Computed values

When In2GaAlO6 in P-6m2 is calculated with GW (G0W0 from PBE), the calculated band gap is 3.50 eV.
When hexagonal Mn3Ir intermetallic in P6_3/mmc is calculated with r²SCAN, the density of states within about 0.2 eV of the Fermi level is 1.038 states/eV per atom.
We ran SCAN on rhombohedral In3AlSb4 (indium aluminum antimonide) in R3m (remark: doubtful: the gap is so narrow that the bands may be crossed or inverted) and found that its calculated band gap is 0.10 eV.
We ran GGA-PBEsol on cubic Zr3Al intermetallic in Pm-3n (at the lattice parameters of Nb3Al) (remark: doubtful) and found that its density of states within about 0.2 eV of the Fermi level is 0.993 states/eV per atom.
We ran PET-MAD-S 1.6 (machine-learned potential) on monoclinic CaZn2PAs in P2/m and found that its lowest optical phonon at the zone centre (negative if imaginary) is -44.16 cm⁻¹.
When tetragonal IrAl2 intermetallic in P4/mmm (+0.5% uniaxial deformation along [110]) is calculated with MACE-MPA-0 (machine-learned potential) (remark: without LO-TO splitting), the top optical phonon is 361 cm-1.
When trigonal CdZnO2 (cadmium zinc oxide) in P3m1 ((10-10) in-plane biaxial strain of +1.5%, no out-of-plane cell relaxation) is calculated with PBEsol+U (remark: doubtful: so small a gap may close between the k-points), the calculated band gap is 0.05 eV.
We ran r²SCAN on trigonal Sr3FeV2O9 (strontium iron vanadium oxide) in P-3m1 and found that its largest spin moment on one atom is 3.990 μB.
We ran LDA on argutite (germanium dioxide) (pressure: 6 GPa) and found that its mean electronic relative permittivity is 4.313 and its long-wavelength refractive index (mean over directions) is 2.077. Experimentally, GeO2 (P42/mnm) at ambient pressure has an electronic permittivity of 4.1 (in the basal plane). Experimentally, GeO2 (crystalline, 6-coordinated Ge, P42/mnm) at ambient pressure has a refractive index of 2.016 (at 589 nm, mean over crystal directions if anisotropic).
We ran r²SCAN on BaCaHf2O6 in P4/mmm (on the lattice of BaSrHf2O6) and found that its mean distance to the nearest neighbour is 2.223 Å and its mean distance from the Ca site to its 12 nearest neighbours is 2.883 Å.
We ran GGA-PBEsol on MnS2 in Pnnm (+0.75% uniaxial strain along [100]) and found that its density of states within about 0.2 eV of the Fermi level is 0.271 states/eV per atom, its largest spin moment on one atom is 1.058 μB, its energy relative to the unstrained cell is 0.548 meV/atom and its uniaxial stress, positive in tension is 1.878 GPa. When unstrained MnS2 (pyrite, Pa-3) is measured, the ordered moment is 5 μB (for Mn).
When tetragonal Mn2PtNi9 intermetallic in P4/mmm is calculated with PET-OMat-S (machine-learned potential), the volume is 11.6 Å³/atom.